* fluorite titania: LDA+U calculated smallest direct gap 2.326 eV [measured: TiO2 (anatase, I41/amd): smallest direct gap 3.98 eV (experiment quoted from earlier work)]
* AuCu9Ga2 in P3m1, -0.8% biaxial strain in the (0001) plane: PBE+D3(BJ) (remark: doubtful) near-Fermi-level density of states (DOS, window half-width ≈ 0.4 eV) 0.322 states/eV per atom